At the HISS level, CdCoNiIn in F-43m (remark: not the ground state) shows a density of electronic states g(E) within roughly 0.4 eV on either side of the Fermi level of 0.256 states/eV per atom, a spin polarisation near the Fermi level of -5.43 % and a max. atomic spin moment ms of 1.907 μB.
According to HSE, PdRu in P-3m1 (4 + 4 superlattice) has a theoretical band gap of 0.00 eV.
At the optPBE-vdW level, Co2V2Se3S3 in P-1 ((2+2) SL) shows a cell volume per atom of 16.8 Å^3/atom.
At the MS-PBEl level, BaSb2 in P21/m (remark: doubtful: it includes the strain energy of another functional's geometry) shows an enthalpy of formation of -0.76 eV/atom.
According to HSE, WO2 (tungsten dioxide) in Pnma (remark: doubtful: it includes the strain energy of another functional's geometry) has an enthalpy of formation of -1.64 eV/atom. As measured, WO2 (P21/c) has a formation enthalpy of -134 kcal/mol.
According to SevenNet-l3i5 (machine-learned potential), LaMnGa in P4/nmm has a bulk modulus of 43 GPa.
According to PET-OMat-S (machine-learned potential), Mn2Fe4SiGe in P4/mmm ((1+1) SL) has a cell volume per atom of 11.9 Å^3/atom.
According to PET-OMat-S (machine-learned potential), AgSbTe in Pnma has a cell volume per atom of 34.0 Å^3/atom.
At the r²SCAN level, CuRu4 in C2/m shows a cell volume per atom of 13.3 Å^3/atom.
At the r²SCAN level, Ba4AgAuO4F2 in C2/m (remark: doubtful) shows a reciprocal of the direction-averaged inverse hole effective mass of 6.407 m₀.
According to MACE-MPA-0 (machine-learned potential), Pt2SnGeO2 in Pc ((1+1) SL) has a Debye characteristic temperature from elastic data of 259.9 K.
According to GGA-PBEsol, Ti2ZnCdMg4 in P4/mmm ((1+1) SL) (remark: not the ground state; doubtful) has an enthalpy of formation of 0.04 eV/atom.
According to mBEEF, Ta4VWMn2 in P4/mmm ((2+2) SL) (remark: doubtful: it includes the strain energy of another functional's geometry) has an enthalpy of formation of -0.07 eV/atom.
At the LAK level, Ba4SeSTe2 in Pmm2 (remark: doubtful: it includes the strain energy of another functional's geometry) shows an enthalpy of formation of -2.15 eV/atom.
According to GGA-PBEsol, NbMoAs2 in C2 ((3+3) SL) has a density of electronic states g(E) within roughly 0.4 eV on either side of the Fermi level of 0.511 states/eV per atom, a polycrystalline shear modulus in the Voigt-Reuss-Hill approximation of 100.9 GPa, a VRH-averaged elastic modulus E of 257.0 GPa, a νH of 0.274, a polycrystalline longitudinal elastic wave velocity vl of 6.159 km/s and a transverse sound velocity vt of the polycrystalline aggregate of 3.436 km/s.
According to GGA-PBEsol, scheelite-type barium molybdate in I41/a (remark: doubtful: two programs disagree under PBEsol) has a reciprocal of the direction-averaged inverse hole effective mass of 3.163 m₀.
According to GGA-PBEsol, BaPbTi2S6 in P4/mmm ((2+2) SL) has an enthalpy of formation of -1.28 eV/atom.
According to r²SCAN+D3(BJ), Al2SeSBrCl in Pm ((2+2) SL) has an electron band mass of 0.43 m₀.
At the r²SCAN+D3(BJ) level, a sheet of VSe2H (two layers, turned 180°, Se over Se) shows an ionization energy of 5.84 eV.
According to GGA-PBEsol, Ta2Te2Se3S3 in C2 (2 + 2 superlattice) has a mean Se–neighbor distance (3 nearest neighbors) of 2.659 Å and a mean S–neighbor distance (3 nearest neighbors) of 2.560 Å.
According to PET-OMat-S (machine-learned potential), MoWCo8Pt2 in Pmn21 ((2+2) SL) has a bulk modulus of 170 GPa.
According to HSE, Cu2AlGaO4 in P2/m (1 + 1 superlattice) has a volumetric mass density of 5.703 g cm⁻³, a mean nearest-neighbour (NN) spacing of 1.879 Å, a lattice constant a of 5.063 Å, a lattice parameter b of 2.916 Å, a unit cell dimension c of 5.921 Å and a lattice parameter β (conventional cell) of 106.5 degrees.
At the HSE level, MgTiO3 (magnesium titanate) in Cmcm shows a cell volume per atom of 9.6 Å^3/atom. Experiment gives MgTiO3 (R-3) a volume of 10.25 Å³/atom (diffraction).
According to MS2, CrFeIrPt in Pmm2 ((1+1) SL) (remark: not the ground state) has a theoretical band gap of 0.00 eV.